With DFT-HSE06, we obtain for tetragonal Fe5NiPt4 (P4/mmm, no. 123) (uniaxially strained by -0.75% along [001]) (remark: doubtful) an energy relative to the unstrained cell of 0.503 meV/atom.
Calculations on hexagonal BaCo2Ge (P6_3/mmc, no. 194) (under an applied pressure of 6 GPa) with DFT-r2SCAN (remark: doubtful) yield a net moment of 0.81 μB per atom.
Calculations on B2 BaO with DFT-PBEsol yield a computed band gap of 1.75 eV. Measurements on BaO (rocksalt, Fm-3m) find a band gap of 4.0 eV.
With DFT-r2SCAN, we obtain for tetragonal Mg4RuZn3 (P4/mmm, no. 123) a density of states within about 0.2 eV of the Fermi level of 0.379 states/eV per atom.
With HSE06+D3, we obtain for monoclinic C6Cl2N4S2 (P2_1/c, no. 14) (under an applied pressure of 6 GPa) a lattice constant a of 3.426 Å, a lattice constant b of 7.194 Å, a lattice constant c of 14.73 Å, a density of 2.461 g/cm³, a mean distance to the nearest neighbour of 1.428 Å and a shortest distance from S to its first shell of neighbours of 1.577 Å. In experiments on C6Cl2N4S2 (P21/c), a = 3.842, b = 7.434 Å (single crystal, 293 K, single-crystal X-ray diffraction, on the paper's own axes).
With optB86b-vdW, we obtain for trigonal STe3TiV (P3m1, no. 156) a net moment of 0.20 μB per atom.
With DFT (LDA), we obtain for trigonal CaCdO4Zn2 (P3m1, no. 156) a volume of 13.8 Å³ per atom.
Calculations on monoclinic BiP (P2_1/m, no. 11) (under an applied pressure of 0.5 GPa) with DFT-r2SCAN yield a volume of 27.2 Å³ per atom.
With MACE-MPA-0 (machine-learned potential), we obtain for monoclinic ordered Ba0.5Ca0.5YO4 (Cm, no. 8) a lowest optical phonon at the zone centre (negative if imaginary) of 76.67 cm⁻¹.
Calculations on monoclinic Co3Fe2Ga (C2/m, no. 12) with BLYP yield a net moment of 1.54 μB per atom.
Calculations on Ta2Ge (I4/mmm) with AM05 yield a volume of 16.7 Å³ per atom.
With PET-OMat-S (machine-learned potential), we obtain for tetragonal Hg4MnSe4Te (I-4, no. 82) an energy of formation of -0.23 eV per atom.
Calculations on tetragonal BaMoO4 ((001) biaxial strain, ε = -1.5%) with DFT-HSE06 yield a computed band gap of 5.75 eV. Experimentally, unstrained BaMoO4 (scheelite, I41/a) has an optical gap of 4.3 eV (powder, solid-state synthesis at 900 C, crystallite size 154 nm, UV-Vis absorption).
With SevenNet-l3i5 (machine-learned potential), we obtain for monoclinic ordered Mg1.5Zn0.25Cd0.25RhSi (Cm, no. 8) a lowest optical phonon at the zone centre (negative if imaginary) of 61.15 cm⁻¹.
Calculations on orthorhombic ordered Cd0.5Zn0.5O (Pmmn, no. 59) (at the lattice parameters of MgZnO2) with DFT-PBEsol yield a computed band gap of 0.41 eV.
Calculations on hexagonal Al2NbNi4Sc (P-6m2, no. 187) with DFT-r2SCAN yield a density of states within about 0.2 eV of the Fermi level of 0.718 states/eV per atom, a shear modulus (Hill average) of 65.47 GPa, a Young's modulus (Hill average) of 172.2 GPa, an elastic constant C11 of 262.8 GPa, an elastic constant C12 of 116.1 GPa and an elastic constant C13 of 99.89 GPa.